DFT results

As measured, WC (P-6m2) has a volume of 10.38 Å³/atom (diffraction). When hexagonal WC [P-6m2] is calculated with DFT (LDA), the volume is 10.1 Å³ per atom.